Task: estimate the DFT-HSE06 result for monoclinic Ti5CrN6 (C2/m, no. 12) (remark: not the ground state).
Answer: calculated band gap 0.0 eV

Task: estimate the DFT-HSE06 result for oxygen substituting for carbon (next to 6 Zr) in trigonal Hf3Zr3C2N4 (P3m1, no. 156) (1-in-6 replacement).
Answer: DOS near EF (about ±0.4 eV) 0.225 states/eV per atom

Task: estimate the rev-vdW-DF2 result for the (010) surface plane of orthorhombic ScZrGa4 (Imm2, no. 44) (film 6.6 angstroms in thickness) (remark: doubtful: it includes the strain energy of another functional's geometry).
Answer: γ_surf 1.6 J m-2

Task: estimate the DFT-r2SCAN result for a neutral Au vacancy (next to 6 Ag and 6 Au) in Au2Ag7InSn2 (P3m1) (48-atom cell).
Answer: average displacement of first-nearest-neighbor atoms away from the defect site -0.053 Å and largest host-atom relaxation distance 0.170 Å

Task: estimate the HISS result for the (101) surface plane of tetragonal scheelite BiVO4 (film 9.3 angstroms in thickness).
Answer: calculated smallest valence-to-conduction band gap at the same k-point 4.447 eV

Task: estimate the DFT-PBEsol result for Am2AsP (P4/mmm).
Answer: magnetic moment per atom 3.0 Bohr magnetons per atom

Q: What does WC give for tetragonal SiS2?
A: The G_VRH is 20.04 GPa, the polycrystalline Young's modulus (Hill) is 48.50 GPa, the elastic stiffness constant C11 is 55.20 GPa, the elastic stiffness constant C12 is -3.25 GPa, the elastic stiffness constant C13 is 29.46 GPa and the elastic stiffness constant C33 is 52.20 GPa.

Q: What does DFT-r2SCAN give for trigonal Nb4W3Mo2 (P-3m1, no. 164)?
A: The unit-cell parameter a is 4.540 Å, the c lattice constant is 8.401 Å, the calculated density is 12.35 g/cc, the mean distance to the closest neighbouring atom is 2.741 Å and the min. internuclear distance is 2.702 Å.

Experimentally, Sr2IrO4 (I41/acd) has an ordered moment of 0.208 μB (for Ir, at 4 K, by neutron diffraction, on a single crystal).
Q: What does DFT-PBEsol give for Sr2IrO4 (I4/mmm)?
A: The DOS near EF (about ±0.4 eV) is 0.424 states/eV per atom, the spin polarisation of the electronic states near the Fermi level is -1.16 % and the maximum local spin moment is 0.039 μB.

Q: What does DFT-r2SCAN give for a neutral tantalum antisite on the germanium site (site 1 of 4) in orthorhombic Ta9VGe6 (Amm2, no. 38) (vs. pure elements, 32 atoms/cell)?
A: The formation energy is 2.3 eV.

Q: What does DFT-HSE06 give for a neutral antimony antisite on the indium site (site 1 of 3) in orthorhombic In5GaP4Sb2 (C222, no. 21) (vs. pure elements, 24 atoms/cell) (remark: doubtful: it includes the strain energy of another functional's geometry)?
A: The formation energy is 2.1 eV.

Q: What does DFT-r2SCAN give for trigonal ScAgSe2 (P-3m1, no. 164)?
A: The elastic stiffness constant C44 is 12.54 GPa, the VRH Poisson's ratio is 0.358, the longitudinal wave velocity of the polycrystalline aggregate is 4.067 km/s, the polycrystalline transverse sound velocity is 1.915 km/s and the Debye temperature derived from elastic moduli is 229.7 K.